DFT results

At the GGA-PBEsol level, rock-salt zirconium carbide (space group Fm-3m, cubic) (strained +3.38% in shear between [110] and [001]) shows an electronic density of states near the Fermi level (within about 0.2 eV) of 0.154 states/eV per atom, a mean carrier speed at the Fermi energy of 5.386 10⁵ m/s, a direction-averaged Drude plasma frequency of 3.191 eV, a mean ρ_0 × λ over crystal directions of 31.85 10⁻¹⁶ Ω m², an elastic strain energy of 7.153 meV per atom and a shear stress component of 5.277 GPa. According to GGA-PBEsol, cubic MoAl3 (space group Pm-3m, cubic) has a net spin moment of 0.19 Bohr magnetons per atom. At the GGA-PBE level, hcp Al (space group P63/mmc) shows an average volume per atom of 16.7 Å³ per atom. Experiment gives Al (Fm-3m) a volume of 16.41 Å³/atom (diffraction). According to DFT-LDA, tetragonal MoTaW2 (space group P4/mmm, tetragonal) (using the TiTaW2 cell parameters) has a calculated band gap E_g of 0.00 eV. According to PBE+D3, cubic boron arsenide (+3.6% [111] uniaxial strain, lateral dimensions fixed) has a lowest optical phonon frequency at Γ (imaginary shown as negative) of 644.8 cm-1. According to MACE-MPA-0 (machine-learned potential), trigonal ScInN2 (space group P3m1, trigonal) ((0001) in-plane biaxial strain of +1.2%) has an elastic strain energy of 2.731 meV per atom and an average in-plane stress (σ_xx + σ_yy)/2 (tensile > 0) of 2.330 GPa. At the GGA-PBEsol level, MgZnSSe (space group R3m) (remark: without LO-TO splitting) shows a maximum zone-center phonon frequency (no LO-TO splitting) of 350 cm-1. At the GGA-PBEsol level, β-MgPd3 (space group Pm-3m, cubic) shows an e-ph coupling constant of 0.293 and an electron MFP at 300 K of 12.26 nm. According to PBE0@PBE, rutile germanium dioxide (space group P4_2/mnm, tetragonal) ((100) in-plane biaxial strain of +4.5%) has a calculated band gap E_g of 3.21 eV. Measurements on unstrained GeO2 (rutile, P42/mnm) find a band gap of 4.68 eV (10 K, optical absorption). According to PET-OMat-S (machine-learned potential), CaGeN2 (space group R-3m) (remark: without LO-TO splitting) has a maximum zone-center phonon frequency (no LO-TO splitting) of 931 cm-1. At the GGA-PBEsol level, hexagonal yttrium monotelluride (YTe) (space group P-6m2, hexagonal) shows an average volume per atom of 28.3 Å³ per atom. Measurements on YTe (Fm-3m) find a volume of 28.57 Å³/atom (diffraction). At the PW91 level, LaIrSi3 (space group I4mm) (remark: doubtful: it includes the strain energy of another functional's geometry) shows a formation energy from the elements of -0.82 eV/atom. At the GGA-PBEsol level, tetragonal titanium diantimonide (TiSb2) (space group I4/mcm, tetragonal) ((001) in-plane biaxial strain of +1%) (remark: doubtful) shows an e-ph resistivity at 300 K (I ∥ ab) of 57.25 uOhm cm, a phonon-limited resistivity along the c axis at 300 K of 38.26 uOhm cm, an e-ph coupling constant of 0.102 and an electron MFP at 300 K of 16.73 nm. At the PET-OMAD-S (machine-learned potential) level, tetragonal SrPbSe2 (space group P4/mmm, tetragonal) shows a mixing enthalpy with respect to Fm-3m SrSe and Fm-3m PbSe of -9.184 meV per atom. According to GGA-PBEsol, delta-tungsten mononitride (space group P-6m2, hexagonal) has a density of 16.30 g/cm^3, an average nearest-neighbor distance of 2.183 Å, a unit-cell parameter a of 2.845 Å, a unit-cell parameter c of 2.876 Å and a mean distance between the tungsten site and the 6 closest atoms of 2.183 Å. In the lab, it shows a density of 15.94 g/cm³ (hexagonal) and a = 2.89, c = 2.83 Å (diffraction). At the GGA-PBEsol level, trigonal SrGaSnH (space group P3m1, trigonal) shows a m_h* (harmonic average over directions) of 0.070 m_0, a shear modulus (VRH average) of 33.85 GPa, an isotropic Young's modulus in the Voigt–Reuss–Hill (VRH) scheme of 80.94 GPa, a c11 of 117.2 GPa and a c12 of 29.45 GPa.